{"compound": "trigonal LiFeS2", "space_group": "P-3m1, No. 164", "method": "GGA-PBEsol", "magnetic moment per atom [μB/atom]": 0.25}
{"compound": "orthorhombic MnFe7", "space_group": "Cmmm, No. 65", "system": "-0.5% biaxial strain in the (010) plane", "method": "LDA (VWN)", "magnetic moment per atom [μB/atom]": 1.90}
{"compound": "monoclinic FeRuCo2Ni2", "space_group": "Pm, No. 6", "method": "GGA-PBE", "magnetic moment per atom [μB/atom]": 1.14}
{"compound": "rhombohedral NaAsVO4", "space_group": "R-3, No. 148", "method": "PBE+U", "magnetic moment per atom [μB/atom]": 0.00}
{"compound": "orthorhombic Gd2AuSi3", "space_group": "Fmmm, No. 69", "method": "PBE+U", "magnetic moment per atom [μB/atom]": 0.00}
{"compound": "orthorhombic YFe4Si2", "space_group": "Pmn2_1, No. 31", "method": "GGA-PBE", "magnetic moment per atom [μB/atom]": 0.00}
{"compound": "monoclinic Co5Ni", "space_group": "P2/m, No. 10", "system": "-1.5% biaxial strain in the (001) plane", "method": "GGA-PBEsol", "magnetic moment per atom [μB/atom]": 1.44}
{"compound": "tetragonal YFe4Al8", "space_group": "I4/mmm, No. 139", "system": "+1.6% biaxial strain in the (001) plane, other dimensions held", "method": "GGA-PBEsol", "magnetic moment per atom [μB/atom]": 0.41}
{"compound": "hexagonal CoMnP", "space_group": "P-62m, No. 189", "system": "+1.5% uniaxial strain along [1-100]", "method": "GGA-PBE", "magnetic moment per atom [μB/atom]": 1.01, "lab value": "unstrained CoMnP (Pnma): saturation moment per atom = 1.01 μB (powder, magnetization)"}
{"compound": "tetragonal Co2CuAl", "space_group": "P4/mmm, No. 123", "method": "revTPSS", "magnetic moment per atom [μB/atom]": 0.34}
{"compound": "tetragonal Co2GaO4", "space_group": "I4_1/amd, No. 141", "method": "PBE+U", "magnetic moment per atom [μB/atom]": 0.00}
{"compound": "MnMgSe2", "space_group": "R3m", "method": "r²SCAN", "remark": "not the ground state", "magnetic moment per atom [μB/atom]": 1.25}
{"compound": "orthorhombic Fe2PtNi", "space_group": "Cmmm, No. 65", "method": "GGA-PBEsol", "magnetic moment per atom [μB/atom]": 1.59}
{"compound": "rhombohedral MoCo", "space_group": "R-3m, No. 166", "method": "GGA-PBE", "remark": "not the ground state", "magnetic moment per atom [μB/atom]": 0.28}
{"compound": "tetragonal IrMn", "space_group": "P4/mmm, No. 123", "system": "+1.5% uniaxial strain along [110]", "method": "GGA-PBE", "remark": "doubtful", "magnetic moment per atom [μB/atom]": 0.56}
{"compound": "MnPd2", "space_group": "Pnma", "system": "+1% uniaxial strain along [001]", "method": "GGA-PBEsol", "magnetic moment per atom [μB/atom]": 0.00}
{"compound": "tetragonal GdPtSn2", "space_group": "P4/mmm, No. 123", "method": "WC", "magnetic moment per atom [μB/atom]": 1.74}
{"compound": "rhombohedral MnS", "space_group": "R-3m, No. 166", "system": "+0.8% biaxial strain in the (0001) plane", "method": "GGA-PBE", "magnetic moment per atom [μB/atom]": 0.00}
{"compound": "Mg3CuZn2O6", "space_group": "Cm", "method": "GGA-PBEsol", "magnetic moment per atom [μB/atom]": 0.08}
{"compound": "TiCoGe", "space_group": "P-62m", "system": "+1.5% biaxial strain in the (0001) plane, other dimensions held", "method": "GGA-PBEsol", "magnetic moment per atom [μB/atom]": 0.01}
{"compound": "orthorhombic CrCoAs2", "space_group": "Pmc2_1, No. 26", "method": "GGA-PBEsol", "magnetic moment per atom [μB/atom]": 0.37}
{"compound": "orthorhombic Tl2VO3", "space_group": "Pnma, No. 62", "method": "r²SCAN", "magnetic moment per atom [μB/atom]": 0.17}
{"compound": "Sr2ZrRuO6", "space_group": "I4/m", "system": "-3% biaxial strain in the (001) plane", "method": "r2SCAN+rVV10", "magnetic moment per atom [μB/atom]": 0.20}
{"compound": "IrNiCu", "space_group": "Fmm2", "method": "WC", "remark": "doubtful", "magnetic moment per atom [μB/atom]": 0.24}